First-principles data

triclinic Li4FeNbW2O12 (#1) by r²SCAN+U -> ρ_calc 5.97 g/cm3, energy above the convex hull of competing phases 26 meV per atom
Ce2Nd2O7 (Fd-3m) by DFT-r2SCAN -> shear modulus G 67 GPa, E-modulus 174 GPa; vs expt.: Ce2Nd2O7 (C-type rare earth structure, Ia-3): Young's modulus = 126 GPa (ceramic, 94.6% dense pellet, likely corrected to full density, sound velocity)
CdZn15Si8O40 (P1) by DFT-r2SCAN -> bulk modulus 98 GPa
scheelite-type calcium molybdenum oxide by DFT-HSE06 -> computed minimum direct band gap 4.88 eV, computed band gap with SOC 4.88 eV; vs expt.: band gap = 3.87 eV (powder, optical band gap), band gap = 4.76 eV (single crystal, optical absorption edge)
Cu2CdSnTe2S2 (C2) by DFT-HSE06 -> computed minimum direct band gap 0.91 eV, computed band gap with SOC 0.81 eV
AgCd8Zn7Sn16Sb32 (P-4) by r²SCAN+rVV10 -> ρ_calc 5.75 g/cm3, energy above the convex hull of competing phases 14 meV per atom, cohesive energy (E_coh) 2.71 eV atom⁻¹, D(E_F) 0.14 per eV per atom
hexagonal Mg2Ge3O8 (#186) by DFT-HSE06 -> computed bandgap energy 4.84 eV
CaPtGe (Pnma), (101) surface by DFT-PBEsol -> WF 2.94 eV
α-metallic uranium, (110) surface by DFT-r2SCAN -> r²SCAN adsorption energy of H -0.59 eV, r²SCAN adsorption energy of S -2.965 eV, r2SCAN adsorption energy of H relative to that of S 2.38 eV
Ba5SrO6 (C2/m) by r²SCAN+rVV10 -> formation energy from the elements -2.85 eV atom⁻¹
cubic MnSc2O4 (#227) by DFT-HSE06 -> net magnetic moment μ 0.00 μB per atom
triclinic Sr11CaCo6Si12O42 (#1) by r²SCAN+U -> mean atomic volume 13.8 Å3/atom